Simulation summary

TiN (P-62m) was studied in PBEsol, where its volume equals 10.3 Å³ per atom. In experiments on TiN (Fm-3m), the volume is 9.51 Å³/atom (diffraction).

The (100) surface of SrZnIn2Sn (I4mm) (4.7 Å film) was studied in r2SCAN+D3(BJ), where its work function equals 3.99 eV.